According to HSEsol, 2H delafossite copper aluminum oxide (+0.5% (10-10) biaxial strain) has a computed lowest direct bandgap of 3.905 eV.
According to BEEF-vdW, ordered Ga0.5Al0.5P0.5As0.5 (P3m1) has a computed lowest direct bandgap of 1.032 eV.
According to HSE06@PBE, cesium silver bismuth bromide double perovskite (+3% (111) biaxial strain) has a computed lowest direct bandgap of 3.090 eV. When Cs2AgBiBr6 (Fm-3m) is measured, the smallest direct gap is 2.5 eV (film, optical absorption).
At the AM05 level, Rb5AgO2Se (P4/mmm) (on the lattice of Rb5AgO2Te) shows a computed lowest direct bandgap of 1.292 eV.
According to hybrid DFT (HSE06), InBiSe2 (R3m) (+0.5% uniaxial strain along [1-100]) has a computed lowest direct bandgap of 0.613 eV and a hole effective mass (harmonic mean over directions) of 0.262 mₑ.
According to GW (G0W0 from r²SCAN), selenium (Pnnm) has a computed lowest direct bandgap of 2.462 eV. Measurements on Se (P3221) find a smallest direct gap of 1.95 eV (at an unstated temperature).
According to vdW-DF-cx, KLaSn2O6 (P4/mmm) (+2.4% uniaxial strain along [100], other dimensions held) has a computed lowest direct bandgap of 1.072 eV.
At the DFT (r2SCAN) level, C3H12AlN (R3m) (+2.4% (11-20) biaxial strain) shows a computed lowest direct bandgap of 5.940 eV.
According to HSE06+D3(BJ), ruthenium tetroxide (C2/c) (under uniaxial strain of +1.5% in the [100] direction) has a computed lowest direct bandgap of 3.577 eV and a median optical excitation energy of 6.334 eV.
At the hybrid DFT (HSE06) level, HfPoSe4 (P2/m) shows a computed lowest direct bandgap of 1.724 eV.
At the mBJ level, ScGa3Al3N7 (Cm) shows a computed lowest direct bandgap of 3.978 eV.
According to GLLB-SC, C3H4I2O2 (P2_1/c) (at 1.5 GPa) has a computed lowest direct bandgap of 4.113 eV.